Within PBEsol+D3(BJ), 4H-SiC (at 10 GPa) (remark: without LO-TO splitting) is found to have a top zone-centre optical mode of 966 cm⁻¹. Experiment gives SiC (3-layer polytype, F-43m) at ambient pressure a highest zone-centre phonon of 795 cm⁻¹ (Raman).
An isolated sheet of GaTe (biaxially strained in plane by -1.2%) was studied in GGA-PBEsol (remark: without LO-TO splitting), where its top zone-centre optical mode equals 287 cm⁻¹.
Ag2SrSi2 [I4/mmm, #139] ((001) biaxial strain, ε = +2%) was studied in PET-MAD-S 1.6 (machine-learned potential) (remark: without LO-TO splitting), where its top zone-centre optical mode equals 406 cm⁻¹.
Within SevenNet-0 (machine-learned potential), Ir6MoNb [P-6m2, #187] (remark: without LO-TO splitting) is found to have a top zone-centre optical mode of 151 cm⁻¹.
A sheet of WMoS4 (+2% biaxial strain in its plane) was studied in GGA-PBEsol (remark: without LO-TO splitting), where its top zone-centre optical mode equals 451 cm⁻¹.
CdHgSSe [R3m] was studied in Stillinger-Weber (force field) (remark: without LO-TO splitting), where its top zone-centre optical mode equals 344 cm⁻¹.
Sr2CP2Cl2 [C2/m, #12] was studied in PET-OMat-S+D3(BJ) (machine-learned potential) (remark: without LO-TO splitting), where its top zone-centre optical mode equals 1309 cm⁻¹.
GaBNP [P-6m2, #187] (at the lattice parameters of AlBNP) was studied in PBE+D3(BJ) (remark: without LO-TO splitting), where its top zone-centre optical mode equals 1022 cm⁻¹.
Within DFT-LDA, ScAs [F-43m, #216] (remark: without LO-TO splitting) is found to have a top zone-centre optical mode of 257 cm⁻¹.
SnCdSeTe [R3m] (on the lattice of SnGeSeTe) was studied in DFT-LDA (remark: without LO-TO splitting), where its top zone-centre optical mode equals 138 cm⁻¹.
Within MACE-MPA-0 (machine-learned potential), BiPbLi [F-43m, #216] (remark: without LO-TO splitting) is found to have a top zone-centre optical mode of 156 cm⁻¹.
Within rev-vdW-DF2, 1T-PtSe2 [P-3m1, #164] (remark: without LO-TO splitting) is found to have a top zone-centre optical mode of 221 cm⁻¹.